In2NiPdZn2Zr2 [#115] by r2SCAN+rVV10 → heat of formation -0.44 eV atom⁻¹
AlMgPt2 [#139] by HSE06 hybrid DFT → heat of formation -1.09 eV atom⁻¹
CuAu [P-3m1] by DFT-LDA (remark: doubtful: it includes the strain energy of another functional's geometry) → heat of formation 0.11 eV atom⁻¹; vs measured: CuAu (P4/mmm): formation enthalpy -18 kJ/mol
CsScCdI6 [P312] by r2SCAN meta-GGA → heat of formation -1.43 eV atom⁻¹
Al2GeSSe3Sn [#8] by OFR2 → heat of formation -0.59 eV atom⁻¹
Sb3ScSe3Te3 [#6] by r2SCAN+rVV10 → heat of formation -0.56 eV atom⁻¹
Y3AlGeO8 [Cm] by DFT (PBEsol) → heat of formation -2.87 eV atom⁻¹
CoNi2 [I4/mmm] by DFT-LDA (remark: doubtful: it includes the strain energy of another functional's geometry) → heat of formation 0.01 eV atom⁻¹
K2PbTe4Zr [#10] by SevenNet-0 (machine-learned potential) → heat of formation -0.91 eV atom⁻¹
HfMoTe6Zr [#156] by r2SCAN+rVV10 → heat of formation -0.67 eV atom⁻¹
AlAs2BiIn2 [#44] by BEEF-vdW → heat of formation -0.12 eV atom⁻¹
As2Be3PRbZn [#25] by PET-OMAD-S (machine-learned potential) → heat of formation -0.27 eV atom⁻¹
In5N3Sb2 [#166] by DFT (PBEsol) → heat of formation 0.19 eV atom⁻¹
BaTe4Tl2 [#66] by rev-vdW-DF2 → heat of formation -0.64 eV atom⁻¹
Al3Ga4InSb8 [#160] by r2SCAN+rVV10 (remark: doubtful: it includes the strain energy of another functional's geometry) → heat of formation -0.20 eV atom⁻¹
C15 Co2Zr by rSCAN (remark: doubtful: it includes the strain energy of another functional's geometry) → heat of formation -0.17 eV atom⁻¹; vs measured: formation enthalpy -107 kJ/mol (298 K, direct synthesis calorimetry)